Computed values

| Compound | Space group | System | Theory | Atomic volume [Å³/atom] | expt. |
|---|---|---|---|---|---|
| Ga$_2$Tl$_2$SeTe$_3$ | Fmm2, no. 42 | -1.5% [100] uniaxial strain | MACE-MPA-0 (machine-learned potential) | 31.4 | - |
| SnHfSrBaO$_6$ | P4$_2$/m, no. 84 | - | DFT-PBE | 14.3 | - |
| aluminum | - | -2.4% isotropic strain within the (110) plane | DFT-PBE | 16.2 | unstrained Al (Fm-3m): volume 16.60 Å³/atom (diffraction) |
| WMoS2Se2 | P-6m2 | +1.5% biaxial strain in the (0001) plane | DFT (LDA) | 18.6 | - |
| rh-indium(III) oxide | - | -2.4% isotropic strain within the (0001) plane | PET-MAD-S 1.6 (machine-learned potential) | 12.4 | unstrained In2O3 (R-3c): volume 12.61 Å³/atom (diffraction) |
| PbSiC$_2$ | Pmm2, no. 25 | - | rev-vdW-DF2 | 15.8 | - |
| SnAg$_3$ | P$\bar{6}$m2, no. 187 | at 5 GPa | PBE+D3 | 18.3 | SnAg3 (Pmmn) at ambient pressure: volume 18.49 Å³/atom (diffraction) |
| InAlPAs | R3m | - | DFT-PBE | 24.8 | - |
| Hf3Ge2 | P4/mbm | -3% biaxial strain in the (110) plane | DFT-r2SCAN | 18.1 | - |
| BiAlAg$_6$ | Pmm2, no. 25 | - | DFT-PBE | 19.3 | - |
| AlCuAs$_2$P$_2$ | C2, no. 5 | - | DFT-PBEsol | 18.6 | - |
| Cs$_2$Ge$_2$Cl$_3$Br$_3$ | Cm, no. 8 | - | DFT-r2SCAN | 34.3 | - |